DFT-r2SCAN predicts that NiCu₃ (Pm3̄m) has a GH of 57.20 GPa, a modulus of elasticity (Hill average) of 155.0 GPa, a C11 of 215.3 GPa, a C12 of 160.2 GPa, a C44 of 92.77 GPa and a Poisson's ratio (Hill) of 0.355. DFT-PBEsol gives Zr₂NbRu₃Si₃ (Amm2) (uniaxial strain ∥ [010]: -3%) a cell length a of 3.746 Å, a unit-cell parameter b of 10.88 Å, a length of lattice vector c of 6.642 Å, a ρ_calc of 8.129 g/cc, an average nearest-neighbor distance of 2.526 Å and a min. Zr–1NN distance of 2.725 Å. HSE03 predicts that a two-dimensional crystal of MoSSe (remark: doubtful) has a conduction band minimum below the vacuum level of 4.3 eV. DFT-PBEsol predicts that a sheet of GeTaVS6 has an ionization potential (IP) of 5.6 eV. DFT-PBEsol predicts that a two-dimensional crystal of SbP has a computed band-gap energy of 0.2 eV. DFT-r2SCAN gives NbTiN₂ (P4/mmm) (lattice parameters set to HfTiN₂ values) a C13 of 114.8 GPa, a C33 of 524.6 GPa, a C44 of 124.8 GPa, a Poisson's ratio (Hill) of 0.252, a longitudinal sound velocity vl (polycrystalline) of 8.261 km/s and a transverse acoustic velocity vT in polycrystalline form of 4.756 km/s. DFT-PBE gives wurtzite CdSe (P6₃mc) a mean atomic volume of 30 Å3/atom. When it is measured, the volume is 28.05 Å³/atom (diffraction). DFT-PBEsol gives ZrAg (Pm3̄m) a mean atomic volume of 20 Å3/atom. When ZrAg (P4/nmm) is measured, the volume is 19.85 Å³/atom (diffraction).